Computed values

With r2SCAN meta-GGA, we obtain for tetragonal TbNi2Zn9 in I41/amd, No. 141 (remark: 4f moments left out) a net magnetic moment μ of 0.00 μ_B/atom.

Calculations on NaCu$_{7}$Ga$_{8}$O$_{16}$ in C2/m with r²SCANh yield a volume of 11.0 Å³ per atom.

With r²SCAN+rVV10, we obtain for ReTe2Cl4 in I-4 a volume of 28.4 Å³ per atom.

With r²SCAN+rVV10, we obtain for a (100)-oriented CsGaP surface in C2/m a surface energy γ of 0.18 J m⁻².

With r2SCAN meta-GGA, we obtain for NpPd8 in I4/mmm a formation energy of -0.39 eV per atom.

Calculations on NiO$_{2}$ in Pa$\bar{3}$ with r2SCAN meta-GGA yield a maximum on-site magnetic moment of 1.59 μB, a μ_0M_s of 0.00 T and an energy of the lowest non-ferromagnetic order relative to the ferromagnetic state of -28.5 meV per magnetic atom.

With r²SCAN+rVV10, we obtain for La2Mo2O9 in P1 a volume of 14.0 Å³ per atom.

With the study of adsorption in HSE06+D4 (starting from r²SCAN's structures), we obtain for a (11$\bar{2}$2)-oriented Zr$_{5}$Al$_{3}$N surface in P6$_{3}$/mcm a ΔE$_{ads}$ of H (HSE06-D4) of -1.322 eV.

Calculations on Lu$_{3}$B$_{5}$O$_{12}$ in Pmna with HSE06 hybrid DFT yield a computed direct gap E$_{g}$^dir of 7.25 eV, a computed electronic band gap E$_{g}$ with SOC included of 7.19 eV, a ρ of 7.07 g cm⁻³ and a formation energy with respect to competing phases of 0 meV atom⁻¹.

When Fe2Ni (alloy, Fm-3m) is measured, the bulk modulus is 101.6 GPa (298 K, adiabatic). With r2SCAN meta-GGA, we obtain for Fe$_{2}$Ni in Cmcm a bulk modulus B$_{0}$ of 185 GPa.

Calculations on a (210)-oriented ScRu$_{2}$Sb surface in Fm$\bar{3}$m with r2SCAN meta-GGA yield a surface energy γ of 2.14 J m⁻².

With r2SCAN meta-GGA, we obtain for LiBa$_{2}$ScO$_{4}$ in P4/mmm a volume of 17.0 Å³ per atom.

Calculations on MgCu8 in I4/mmm with r2SCAN meta-GGA yield a ρ of 8.16 g cm⁻³, a formation energy with respect to competing phases of 32 meV atom⁻¹, a cohesive energy of the solid of 3.66 eV per atom and an electronic DOS g(E$_{F}$) of 0.28 per eV per atom.

With HSE06 hybrid DFT, we obtain for BaZn$_{2}$O$_{3}$ in Cmc2$_{1}$ a computed direct gap E$_{g}$^dir of 3.53 eV and a computed electronic band gap E$_{g}$ with SOC included of 3.53 eV.

With r²SCAN+U+rVV10, we obtain for a (011)-oriented BaGd$_{2}$NiO$_{5}$ surface in Immm a surface energy γ of 1.28 J m⁻².

With r²SCAN+rVV10, we obtain for a (10$\bar{1}$0)-oriented Sc$_{2}$InTe surface in P6$_{3}$/mmc a work function of 3.47 eV.